DFT results

crystal	space group	case	theory	result	observed
Ca₂BiTaO₆	I4/m, tetragonal	-	DFT (LDA)	formation energy from the elements -2.88 eV atom⁻¹	-
InGaN2	P3m1	-	DFT (r2SCAN)	atomic volume 13.5 A^3/atom	-
HfMoCN	Pm, monoclinic	(001)-plane biaxial strain: +1%	DFT-PBEsol	longest Hf–X distance (X = first-shell neighbor) 2.289 angstrom; strain perpendicular to the (001) plane -0.830 %	-
SnPbSi₂Ge₄	Fmm2, orthorhombic	(001)-plane biaxial strain: -3%	DFT (LDA)	atomic volume 23.3 A^3/atom	-
PdAu₇	Fm3̄m, cubic	-	PET-OMat-S (machine-learned potential)	polycrystalline longitudinal sound velocity 3.015 km/s; transverse sound velocity vt of the polycrystalline aggregate 0.908 km/s; Debye temperature from elastic constants 118.5 K	-
Co3Ni	P2/m	+1% uniaxial strain along [001]	DFT-PBEsol	longest Ni–X distance (X = first-shell neighbor) 2.471 angstrom; mean lateral strain ε_lat -0.217 %	-
Li₂Ti₃NbO₈	R3̄m, rhombohedral	-	DFT-PBE	lattice parameter along the a axis 6.028 angstrom; unit-cell parameter c 14.78 angstrom; density 4.052 g/cm³; average nearest-neighbor distance 2.018 angstrom	-
rock-salt titanium nitride	-	(001)-plane biaxial strain: -3%	DFT-PBE	atomic volume 9.1 A^3/atom	unstrained TiN (Fm-3m): volume 9.51 Å³/atom (diffraction)